In the lab, Ca4GdO(BO3)3 (Cm) shows a = 8.105, b = 16.032, c = 3.56 Å (295 K, powder XRD, on the paper's own axes). We ran BLYP on monoclinic Ca$_{4}$GdO(BO$_{3}$)$_{3}$ (gadolinium calcium oxyborate) (Cm, #8) and found that its lattice constant a is 8.208 Å, its lattice constant b is 16.315 Å, its lattice constant c is 3.608 Å and its cell angle β is 101.26 degrees.